DFT results

Compound; Space group; System; Theory; Remark; Result; observed
Bi2Te3; R-3m, No. 166; 2D sheet, 2 layers; HSE06@PBE; -; calculated band-gap energy 0.8 eV; Bi2Te3 (rhombohedral tetradymite, R-3m): band gap 0.14 eV (film, 10 layers, 300 K, ARPES)
Sc5InN6; C2/m, No. 12; neutral N-site vacancy (next to 1 In and 5 Sc), 36-atom cell, from the pure elements; PBEsol; -; energy of formation 2.8 eV; -
Al2Cl5F; -; 2D sheet; PBE; doubtful; electron affinity (EA) 2.4 eV; -
ZnSnSb2; I-42d; (110) surface, 6.7 Å film; PBEsol; -; γ_surf 0.5 J m-2; -
Al3InO6; Pc; -; MACE-MPA-0+D3(BJ) (machine-learned potential); -; formation energy from the elements -2.8 eV per atom; -
C54 TiSi2; Fddd; (100) surface, 7.1 Å film; PBEsol; -; density of states within about 0.2 eV of the Fermi energy 0.636 states/eV per atom; -
ordered InSb0.5As0.5; P-4m2, No. 115; -; r2SCAN; -; calculated band-gap energy 0.0 eV; InSb0.5As0.5 (alloy, zinc blende, F-43m): band gap 0.11 eV (film, 5 K, magneto-infrared transmission)
ordered W0.5Mo0.5Te2; C2/m, No. 12; 2D sheet, 1 layer; PET-OMat-S+D3(BJ) (machine-learned potential); -; formation energy from the elements -0.1 eV per atom; -
NbWS2Se2; -; As-on-Se substitution (next to 2 Nb and 1 W) in a sheet, under +1.6% of biaxial strain in its plane, 25% As; PBE; doubtful; work function Φ 5.5 eV; -
CsGeBr2Cl; Cm, No. 8; -; PBE+D3(BJ); -; calculated minimum direct band gap 0.723 eV; -
Ti2VC3; Immm; (001) surface, 13.5 Å film; r2SCAN; -; calculated band-gap energy 0.0 eV; -
ScBiSb2Te6; -; 2D sheet; HSE06; doubtful; electron affinity (EA) 3.8 eV; -
GaAlN2; P3m1; -; PBEsol; -; "cell length a 3.147 angstrom; cell length c 5.096 angstrom; ρ_calc 4.739 g cm⁻³; avg. NN distance rNN 1.909 angstrom; average bond length from Al to its 4 closest atoms 1.904 angstrom"; -
NiAs-type ZrTe; P63/mmc, No. 194; -; LDA; doubtful: it includes the strain energy of another functional's geometry; formation energy from the elements -0.9 eV per atom; -
LiTaO3; R-3c, No. 167; -; LDA; -; mean atomic volume 10 Å^3/atom; LiTaO3 (R3c): volume 10.57 Å³/atom (293 K, diffraction)
Al5PSbAs3; P1; neutral Al vacancy (next to 2 As and 2 P), 30-atom cell; PBEsol; -; "calculated widest gap in the density of states around EF 0.834 eV; calculated HOMO-LUMO gap 0.000 eV"; -
(111) L12 CuNi3 surface; -; 10.1 Å film; PBE; doubtful: it includes the strain energy of another functional's geometry; γ_surf 1.8 J m-2; -
TiNiSi4; R-3m, No. 166; -; PBE; doubtful: it includes the strain energy of another functional's geometry; formation energy from the elements -0.3 eV per atom; -
WMoSe3Te; P3m1; Fe substituting for W, 1 in 4; optB88-vdW; doubtful: it includes the strain energy of another functional's geometry; ΔE_sub 1.3 eV; -
TiGaO3; R3c, No. 161; -; PBEsol; -; total magnetic moment per atom 0.2 μB per atom; -
(001) C11b WSi2 surface; -; 3.9 Å film; PW91; -; work function Φ 4.5 eV; WSi2 (I4/mmm): work function 4.62 eV
NbW; Cmmm; (100) surface, 6.4 Å film; PBE; -; density of states within about 0.2 eV of the Fermi energy 1.806 states/eV per atom; -
B11 ZrAg; P4/nmm; (100) surface, 8.6 Å film; PBEsol; -; density of states within about 0.2 eV of the Fermi energy 0.918 states/eV per atom; -
Ruddlesden–Popper Ba3Zr2O7; -; F-on-O substitution (site 3 of 3), 1 in 14; LDA; -; "calculated widest gap in the density of states around EF 3.329 eV; calculated HOMO-LUMO gap 0.000 eV"; -
4H-SnSe2; P63mc; -; LDA (VWN); doubtful: the gap is so narrow that the bands may be crossed or inverted; calculated band-gap energy 0.0 eV; SnSe2 (1T layered hexagonal (trigonal), P-3m1): band gap 1.0 eV (optical absorption)
AgAl3; C2/m; (010) surface, 8.9 Å film; PW91; doubtful: it includes the strain energy of another functional's geometry; γ_surf 0.8 J m-2; -
Sn4S4Te3Se; P3m1, No. 156; -; PBE+D3(BJ); -; mean atomic volume 26 Å^3/atom; -
W2V2S5Te3; Cm, No. 8; -; LDA; doubtful: it includes the strain energy of another functional's geometry; formation energy from the elements -0.7 eV per atom; -
Cs4CdPb3Br12; Im-3m, No. 229; -; r2SCAN; -; calculated band-gap energy 2.0 eV; -
half-Heusler ScAuSn; F-43m; (110) surface, 11.3 Å film; PBEsol; -; work function Φ 4.2 eV; -
PtPdCu2; C2/m; -; PBE; without LO-TO splitting; top zone-centre optical mode 233 cm-1; -
D022 NbAl3; -; Pb-on-Al substitution (site 2 of 2), 1 in 27; PBE; doubtful: the average over energy may be far from the value at the Fermi level itself, and can even change the other way; density of states within about 0.4 eV of the Fermi energy 0.165 states/eV per atom; -